PBEsol predicts that wurtzite aluminum nitride (P63mc) (remark: without LO-TO splitting) has a highest Γ-point phonon frequency of 715 cm⁻¹. In the lab, AlN (F-43m) shows a highest zone-centre phonon of 646 cm⁻¹ (film, infrared spectroscopic ellipsometry). EAM (force field) gives TaNi2 (I4/mmm) (+2.25% biaxial strain in the (100) plane, other dimensions held) (remark: without LO-TO splitting) a highest Γ-point phonon frequency of 230 cm⁻¹. MACE-MPA-0 (machine-learned potential) gives Cd2HgO4Zn (P3m1) (remark: without LO-TO splitting) a highest Γ-point phonon frequency of 497 cm⁻¹. PET-MAD-S 1.6 (machine-learned potential) gives BiH6Li (R-3) (remark: without LO-TO splitting) a highest Γ-point phonon frequency of 1355 cm⁻¹.